Simulation summary

Calculations on Ta3CoB4 [Amm2] with r2SCAN meta-GGA yield a volume per atom of 10.4 Å3/atom. With r²SCAN+U, we obtain for monoclinic NiMnIn$_{2}$O$_{6}$ [No. 14] a volume per atom of 10.4 Å3/atom. Calculations on cubic Be$_{3}$N$_{2}$ with r2SCAN meta-GGA yield a volume per atom of 6.7 Å3/atom. As measured, Be3N2 (Ia-3) has a volume of 6.75 Å³/atom (diffraction). With r²SCAN+rVV10, we obtain for orthorhombic SrPb$_{2}$SnTeSe$_{3}$ [No. 47] a volume per atom of 30.4 Å3/atom. Calculations on orthorhombic LaZr$_{2}$TiN$_{5}$ [No. 62] with r2SCAN meta-GGA yield a volume per atom of 12.6 Å3/atom. With r2SCAN meta-GGA, we obtain for Mg12Bi7Sb [R-3] a volume per atom of 31.4 Å3/atom. With r²SCAN+U, we obtain for monoclinic LiFeRh$_{2}$O$_{5}$ [No. 11] a volume per atom of 10.6 Å3/atom. With r2SCAN meta-GGA, we obtain for tetragonal W$_{7}$Ge [No. 123] a volume per atom of 15.7 Å3/atom. With r²SCAN+U, we obtain for rhombohedral La$_{2}$CuAlO$_{6}$ [No. 148] a volume per atom of 11.3 Å3/atom. Calculations on tetragonal La$_{2}$AlWN$_{5}$ [No. 107] with r2SCAN meta-GGA yield a volume per atom of 14.2 Å3/atom. With r2SCAN meta-GGA, we obtain for ZrNbAl [Pmm2] a volume per atom of 18.8 Å3/atom. With r2SCAN meta-GGA, we obtain for orthorhombic ordered In$_{0.25}$Ga$_{0.75}$N [No. 31] a volume per atom of 12.3 Å3/atom.